Calculated properties

Formula  Symmetry  Case  Functional  Remark  Result  measured
RuAl2  I4/mmm, #139  -  WC  -  calculated band gap Eg 0.0 eV  RuAl2 (Fddd): band gap = 0.3 eV (polycrystal, 95% dense, Arrhenius fit of resistivity above 500 K)
Sr2CuGa3  P-6m2, #187  -  LDA  doubtful: it relaxed to a cell whose proportions differ from the given one's by over 8%  V/N 23 Å^3/atom  -
Al3GaC2O2  Fmm2, #42  -1.6% uniaxial strain along [010]  r2SCAN  -  total energy per atom referenced to zero strain 2.216 meV atom⁻¹; uniaxial stress (+ tensile, − compressive) -3.920 GPa  -
Cd3Sn  Pm-3m  -  PET-OMat-S (machine-learned potential)  -  minimum optical phonon frequency ω_min at the Γ point (imaginary modes negative) 52.05 cm^-1  -
LuAuSi  P63mc, #186  -  HISS+SOC  -  V/N 19 Å^3/atom  LuAuSi (P-6m2): volume = 18.79 Å³/atom (diffraction)
AgSbSe3  Cmcm, #63  -  PET-OMat-S (machine-learned potential)  -  formation enthalpy -0.1 eV/atom  -
TiSnPtS6  R3, #146  -1.2% biaxial strain in the (0001) plane  HSE06+D3(BJ)  -  calculated minimum direct band gap 1.768 eV; total energy per atom referenced to zero strain 2.934 meV atom⁻¹; ⟨σ∥⟩ (tension positive) -2.007 GPa  -
CaAs2N4  Cc  -  optB88-vdW  -  average electron effective mass 0.37 m₀  -
WPtCd  P4/nmm, #129  -  rev-vdW-DF2  -  DOS within ~0.2 eV of EF 0.443 states/eV per atom  -
Mg2GeO4 (magnesium orthogermanate)  Fd-3m, #227  -  PET-OMat-S (machine-learned potential)  without LO-TO splitting  top zone-centre optical mode 717 cm^-1  highest zone-centre phonon = 777 cm⁻¹ (powder, Raman)
KInCl3  R3, #146  +1% biaxial strain in the (0001) plane  GW (G0W0@HSE06)  -  calculated minimum direct band gap 4.946 eV  -
trigonal lithium niobate  -  +2% biaxial strain in the (0001) plane  LC-ωPBE  -  calculated minimum direct band gap 10.52 eV  unstrained LiNbO3 (R3c): smallest direct gap = 4.12 eV (optical absorption)
AuPd4  I4/mmm, #139  -  LDA  -  V/N 15 Å^3/atom  -
BiCuO2  P63/mmc, #194  -  PBEsol  doubtful: the gap is so narrow that the bands may be inverted  average electron effective mass 0.39 m₀  -
In5AlSb6  R3, #146  -  PBE0  -  calculated minimum direct band gap 1.191 eV  -
MoNi3  R-3m, #166  -  PBEsol  -  net magnetization 0.2 μ_B/atom  -
Ag2HgSnS4  I-42m, #121  +0.5% uniaxial strain along [001]  r2SCAN+SOC  -  total energy per atom referenced to zero strain 0.052 meV atom⁻¹; uniaxial stress (+ tensile, − compressive) 0.136 GPa  -
MgLa2SiO6  I4/m, #87  +2.4% biaxial strain in the (001) plane  PBEsol  -  V/N 11 Å^3/atom  -
1T-titanium ditelluride  -  -  r2SCAN+D3(BJ)  -  minimum optical phonon frequency ω_min at the Γ point (imaginary modes negative) 103.9 cm^-1  -
Ga5Al3N7Sb  P3m1, #156  -  r2SCAN  -  DOS within ~0.4 eV of EF 0.068 states/eV per atom  -
Sn3H12GaN  R3m, #160  -  PBEsol+D3(BJ)  -  orientationally averaged effective hole mass (harmonic average) 1.574 m₀  -
CsNbCl6 (cesium hexachloroniobate(V))  R-3, #148  at 8 GPa  HSE06  -  volume change -29.85 %  -
AgHg2AlS4  I-42m  -  SOGGA11-X  -  calculated band gap Eg 3.4 eV  -
NaBrF4 (sodium tetrafluorobromate)  I-4, #82  -  r2SCAN  doubtful  orientationally averaged effective hole mass (harmonic average) 6.057 m₀  -